First-principles data

Task: estimate the PBEsol result for δ-MoN (#186) (+0.8% (0001) biaxial strain).
Answer: N(E) within ~0.4 eV of E$_F$ 0.392 states/eV per atom, E(ε) − E(0) 2.337 meV per atom and mean in-plane stress (negative in compression) 4.980 GPa

Task: estimate the PET-MAD-S 1.6 (machine-learned potential) result for HfTa$_2$NbN$_4$ (#65) (at 6 GPa).
Answer: average volume per atom 10.7 Å³/atom

Task: estimate the PBE result for NiAuPb4 (I422).
Answer: theoretical density 12.17 g/cc, mean NN distance 2.986 Å, length of lattice vector a 7.212 Å, lattice parameter c 5.688 Å and avg. NN distance at the Ni site (10 neighbors) 3.014 Å

Task: estimate the MS2 result for ordered InTe$_{0.5}$S$_{0.5}$ (#166).
Answer: N(E) within ~0.2 eV of E$_F$ 0.478 states/eV per atom and mean Fermi speed 7.347 10⁵ m/s

Q: What does optB88-vdW give for ZnAl$_2$HfO$_6$ (#164)?
A: The electron effective mass is 1.59 m_e.

Q: What does r²SCAN give for ordered HfW$_{0.5}$Mo$_{0.5}$N$_2$ (#99)?
A: The N(E) within ~0.2 eV of E$_F$ is 0.536 states/eV per atom.

Task: estimate the PBEsol result for CoAgCu$_2$Al$_6$ (#156) (+1.6% axial strain along [0001] at fixed cross-section).
Answer: mean NN distance 2.444 Å, shortest bond length from Cu to its first coordination sphere 2.444 Å and first-shell Cu bond distance (max.) 2.891 Å

Task: estimate the PBEsol result for an isolated sheet of PbGeS$_2$Se$_2$.
Answer: mean NN distance 2.499 Å, vertical distance between the top and bottom atoms 3.145 Å, length of lattice vector a 3.571 Å, b 6.510 Å and avg. NN distance at the Pb site (6 neighbors) 2.756 Å

Q: What does PBE give for La$_2$YLuO$_6$ (#156) (P3m1 ordering, 20% unlike pairs)?
A: The average volume per atom is 14.9 Å³/atom.

Q: What does r²SCAN give for LiLaV$_2$O$_7$ (#119) (under uniaxial strain of +3% in the [110] direction)?
A: The average volume per atom is 11.8 Å³/atom.

Q: What does PBE give for HfZr2Se6 (P-3m1)?
A: The average volume per atom is 23.8 Å³/atom.

Q: What does PET-MAD-S 1.6 (machine-learned potential) give for Lu$_2$ScCd$_9$ (#164)?
A: The G$_{Hill}$ is 23.19 GPa, the E$_{Hill}$ is 61.79 GPa, the C11 is 102.7 GPa, the C12 is 45.09 GPa, the C13 is 36.93 GPa and the C33 is 109.9 GPa.

Q: What does MACE-MPA-0 (machine-learned potential) give for Ge$_2$Sc$_2$Te$_5$ (#8)?
A: The G$_{Hill}$ is 19.06 GPa and the E$_{Hill}$ is 47.22 GPa.

Q: What does SCAN give for RbLaHf$_2$S$_6$ (#123)?
A: The hole conductivity effective mass (directional harmonic mean) is 0.688 m_e.

Q: What does r²SCAN give for Pb$_3$ZrSn$_2$O$_9$ (#25)?
A: The hole conductivity effective mass (directional harmonic mean) is 0.779 m_e.

Task: estimate the PET-MAD-S 1.6 (machine-learned potential) result for HgS2 (Pa-3) (remark: doubtful: the cell is unstable against strain in DFT).
Answer: bulk modulus B 50 GPa

Q: What does PBEsol give for NbTi$_3$Si$_2$Ge$_2$ (#47) (under uniaxial strain of -1% in the [001] direction)?
A: The N(E) within ~0.2 eV of E$_F$ is 0.606 states/eV per atom, the E(ε) − E(0) is 0.600 meV per atom and the tension-positive uniaxial stress is -1.329 GPa.

Experimentally, SiC (F-43m) has a band gap of 2.2 eV (3C, bulk).
Task: estimate the r²SCAN result for 3C-SiC (F-43m).
Answer: computed bandgap 1.75 eV

Task: estimate the PET-OMat-S+D3(BJ) (machine-learned potential) result for ordered Al$_{0.25}$In$_{0.75}$As$_{0.25}$Sb$_{0.75}$ (#160).
Answer: formation enthalpy -0.07 eV atom⁻¹

Task: estimate the PBEsol result for ordered Sn$_{0.375}$Si$_{0.125}$Ge$_{0.5}$ (#215) (-0.8% (001) biaxial strain).
Answer: N(E) within ~0.2 eV of E$_F$ 0.041 states/eV per atom

As measured, YPd3 (Pm-3m) has a formation enthalpy of -316 kJ/mol (direct synthesis calorimetry).
Q: What does LDA give for L12 YPd3 (Pm-3m)?
A: The formation enthalpy is -0.89 eV atom⁻¹.

Task: estimate the r²SCAN result for PbSiCSn (#156) (remark: doubtful).
Answer: N(E) within ~0.2 eV of E$_F$ 0.267 states/eV per atom

Task: estimate the LDA result for SnPtTe$_4$ (#164).
Answer: N(E) within ~0.2 eV of E$_F$ 0.534 states/eV per atom

Task: estimate the PET-OMAD-S (machine-learned potential) result for Al5P3As2 (I-4m2).
Answer: lowest ω$_{opt}$(Γ) (< 0 if imaginary) 75.42 cm-1